How well do first-principles methods describe Pb2MnO4 (P-421c)?

Lattice constant c: calculated: r²SCAN+D4 5.115 Å; DFT (PBEsol) 5.117 Å; r²SCANh 5.107 Å; revTPSS 5.14 Å; PBE0 5.114 Å; DFT (PBE) 5.197 Å; vdW-DF2 5.313 Å; DFT (r2SCAN) 5.128 Å; B3LYP 5.192 Å; HSEsol 5.063 Å; revPBE 5.241 Å; PBE+U 5.232 Å; DFT (LDA) 5.061 Å; hybrid DFT (HSE06) 5.116 Å | measured: 5.142 Å (diffraction)
Volume: calculated: DFT (r2SCAN) 15.21 Å³/atom; rVV10 15.64 Å³/atom; RPBE 16.67 Å³/atom; r²SCAN+rVV10 14.85 Å³/atom; DFT (PBEsol) 14.87 Å³/atom; HSEsol 14.66 Å³/atom; DFT (LDA) 14.26 Å³/atom; BLYP 16.81 Å³/atom; BEEF-vdW 16.13 Å³/atom; DFT (PBE) 15.83 Å³/atom; PBE0 15.25 Å³/atom; revPBE+D3 15.21 Å³/atom; hybrid DFT (HSE06) 15.28 Å³/atom; SCAN 15.07 Å³/atom | measured: 14.98 Å³/atom (diffraction)
Lattice constant a: calculated: SCAN 12.84 Å; DFT (PBE) 13.06 Å; HSE06+D3 12.69 Å; r²SCAN+D3 12.79 Å; r²SCAN+rVV10 12.77 Å; optB88-vdW 12.89 Å; DFT (PBEsol) 12.76 Å; optB86b-vdW 12.82 Å; hybrid DFT (HSE06) 12.93 Å; PBE0 12.92 Å; DFT (LDA) 12.56 Å; rev-vdW-DF2 12.86 Å; PBE+U 13.11 Å; DFT (r2SCAN) 12.89 Å | measured: 12.773 Å (diffraction)